Q: What does r²SCAN give for the W-Mo compound W₂Mo₃ in No. 166?
A: The volume per atom is 15.7 Å3/atom.

Q: What does r²SCAN give for the W-Rh-Cu-Al compound W₂Rh₂CuAl₃ in No. 99 (on the lattice of W2Ag2CuAl3)?
A: The room-temperature resistivity is 58.2 μΩ·cm.

Q: What does rVV10 give for MgBiSbF₁₂ in No. 1 (-1.5% biaxial strain in the (001) plane)?
A: The volume per atom is 13.4 Å3/atom.

Q: What does HSE12s give for the Ir-Ag-Cu compound IrAgCu₃ in No. 8 (+1.2% biaxial strain in the (001) plane)?
A: The volume per atom is 13.9 Å3/atom.

Task: estimate the AM05 result for MAX-phase Mo₂GaC (-1% uniaxial strain along [1-100]).
Answer: volume per atom 12.9 Å3/atom

Q: What does r²SCAN give for cesium thallium fluoride (Cs₃TlF₄) in No. 160 (+2% biaxial strain in the (0001) plane) (remark: without LO-TO splitting)?
A: The ω_max(Γ) is 216 cm-1.

Q: What does PET-OMAD-S (machine-learned potential) give for InGa₃P₂As₂ in No. 156 (remark: without LO-TO splitting)?
A: The ω_max(Γ) is 354 cm-1.

Task: estimate the MACE-MPA-0 (machine-learned potential) result for titanium niobium phosphide (TiNbP₂) in No. 160 (remark: without LO-TO splitting).
Answer: ω_max(Γ) 340 cm-1

Q: What does r²SCAN give for CaCo₂SiP in No. 107?
A: The a-axis lattice constant is 3.804 Å, the c lattice constant is 9.781 Å, the density is 5.091 g/cm3 and the mean NN distance is 2.375 Å.

Q: What does PBEsol+D3(BJ) give for Ga2AlAs3 in I-4m2?
A: The volume per atom is 22.4 Å3/atom.

Task: estimate the SevenNet-l3i5 (machine-learned potential) result for tetrataenite (NiFe) (+1% biaxial strain in the (110) plane) (remark: without LO-TO splitting).
Answer: ω_max(Γ) 229 cm-1

As measured, BP (F-43m) has a formation enthalpy of -115 kJ/mol (give or take 0.024, from β-rhombohedral boron and white phosphorus, at 298 K, by fluorine combustion calorimetry).
Task: estimate the WC result for boron monophosphide (BP) in No. 194.
Answer: formation energy from the elements 0.63 eV atom⁻¹

Task: estimate the r²SCAN result for strontium hafnium vanadium oxide (SrHfV₂O₈) in No. 12 (+0.75% uniaxial strain along [001]).
Answer: volume per atom 15.4 Å3/atom

Task: estimate the PET-OMat-S (machine-learned potential) result for potassium lithium hafnium selenide (K₂Li₂HfSe₄) in No. 12.
Answer: formation energy from the elements -1.32 eV atom⁻¹

Experimentally, unstrained TeO2 (P41212) has a volume of 14.66 Å³/atom (diffraction).
Task: estimate the PBEsol result for alpha-tellurium(IV) oxide (+1.2% uniaxial strain along [100]).
Answer: volume per atom 14.6 Å3/atom

Q: What does PBEsol give for Al3GaPAsSb2 in Amm2?
A: The bulk modulus is 63 GPa.